Task: estimate the HSE06 result for a two-dimensional crystal of BiSbS3 in No. 160 (2 ML).
Answer: calculated band gap Eg 1.1 eV

Q: What does r2SCAN give for a (0001) slab of β-Ge3N4 in No. 176 (7.8 Å thick film)?
A: The calculated direct band gap is 1.022 eV.

Q: What does r2SCAN give for the (111) surface of Cu2O in Pn-3m (12.1 Å film)?
A: The surface energy is 1.0 J/m².

Task: estimate the WC result for a substitutional Ti impurity at the Sc site (TiSc) in C14 ScRu2 (dopant: Ti, 25%) (remark: doubtful: the average over energy may be far from the value at the Fermi level itself, and can even change the other way).
Answer: mean density of states in a window of roughly ±0.4 eV centred on EF 1.084 states/eV per atom

Task: estimate the PBE+D4 result for a substitutional Al impurity at the Cd site (AlCd) (next to 3 Se and 1 Te) in Cd2SeTe in No. 160 (1 of 14 replaced) (remark: doubtful: it includes the strain energy of another functional's geometry).
Answer: ΔE_sub 0.5 eV

Q: What does r2SCAN give for a (110) slab of SnSSe in No. 74 (10.6 Å thick film)?
A: The surface energy is 0.3 J/m².

Task: estimate the LDA result for Sn3SiGe4 in No. 215.
Answer: volume per atom 25 Å^3/atom

Q: What does PBE+D3(BJ) give for α-TiCl3?
A: The volume per atom is 22 Å^3/atom.
In experiments on it, the volume is 24.04 Å³/atom (diffraction).